MACE-MPA-0 (machine-learned potential) run on ZnGaAsS [R3m], +2.25% biaxial strain in the (0001) plane finished: volume = 22.9 Å³/atom
SevenNet-0 (machine-learned potential) run on Au₂GaInLa₂Zn₄ [#21] finished: volume = 21.0 Å³/atom
PBEsol+D3(BJ) run on F [#64] (remark: doubtful: it relaxed to a cell whose proportions differ from the given one's by over 8%) finished: volume = 13.6 Å³/atom
LDA run on In₇PbSn [#149] finished: volume = 25.4 Å³/atom
PET-OMAD-S (machine-learned potential) run on Ca₂Ga₄Sr [#71] finished: volume = 25.2 Å³/atom
CAM-B3LYP+SOC run on BeZn3Se4 [R3m] finished: volume = 21.7 Å³/atom
SevenNet-l3i5 (machine-learned potential) run on As₃B₄GaPSb [#1], uniaxial [100] strain of -2.4% finished: volume = 15.4 Å³/atom
HSE06 run on GeRhV [#216] finished: volume = 15.7 Å³/atom
rMS-RPBEl run on OSc₃Sn [#221] finished: volume = 17.9 Å³/atom
HSE06 run on Ga2PN [P4/mmm], +1.2% biaxial strain in the (001) plane finished: volume = 13.5 Å³/atom
vdW-DF-cx run on beta-Ga2O3 [C2/m], +1.5% biaxial strain in the (010) plane finished: volume = 11.0 Å³/atom [observed: unstrained Ga2O3 (C2/m): volume 10.44 Å³/atom (273 K, diffraction)]
PBEsol run on SrCaAlGa [F-43m] finished: volume = 26.5 Å³/atom